Simulation summary

With MACE-MPA-0 (machine-learned potential), we obtain for lead vanadium oxide (Pb$_{2}$VO$_{4}$) (I4/mmm) a lowest optical phonon at the zone centre (negative if imaginary) of -82.91 cm⁻¹. In the lab, GaS (3-layer polytype, R-3m) shows a band gap of 2.55 eV (film, room-temperature photoluminescence). Calculations on gallium(II) sulfide (R-3m) (+2.4% uniaxial strain along [11-20]) with DFT (r2SCAN) yield a calculated band gap of 1.86 eV. Calculations on Ge5SSe3Te (I4mm) with LAK yield a hole mass (harmonic mean over directions) of 0.089 m_e. With vdW-DF3-opt2, we obtain for Sn$_{3}$SeTe$_{2}$ (P-3m1) (+1% uniaxial strain along [0001]) a volume of 30.5 Å³ per atom. With AK13, we obtain for magnesium cadmium zinc selenide (MgCd$_{3}$Zn$_{2}$Se$_{6}$) (Cm) a hole mass (harmonic mean over directions) of 0.574 m_e. Calculations on Sc2ZrIn (P4/mmm) with PET-OMat-S (machine-learned potential) yield a volume of 23.2 Å³ per atom. With WC, we obtain for ordered PbGe$_{0.25}$Si$_{1.75}$ (P3m1) (at 8 GPa) a density of states within about 0.4 eV of the Fermi level of 0.296 states/eV per atom. With rSCAN, we obtain for C6H8Br2N2Ni (P2/c) a mean electron effective mass of 2.06 electron masses. With DFT (PBEsol), we obtain for the Ti-Bi compound Ti$_{7}$Bi (I4/mmm) a formation energy of -0.06 eV per atom. Calculations on Ti$_{2}$SiGeO$_{8}$ (I-4m2) (on the lattice of Zr2SiGeO8) with TPSS yield a hole mass (harmonic mean over directions) of 2.669 m_e and a median energy of the optical transitions of 4.746 eV. Calculations on the Ag-Ni compound Ag$_{8}$Ni (I4/mmm) (+1.5% biaxial strain in the (001) plane) with hybrid DFT (HSE06) yield a calculated band gap of 0.00 eV. Experiment gives unstrained P (cubic) a refractive index of 2.12 (at 589 nm). With r2SCAN+rVV10, we obtain for rhombohedral phosphorus (-1% biaxial strain in the (0001) plane) a reflectance at 589 nm of 58.53 %, a refractive index at 589 nm of 4.497, an extinction coefficient at 589 nm of 3.628, a refractive index at 193 nm of 1.391 and an extinction coefficient at 193 nm of 3.269.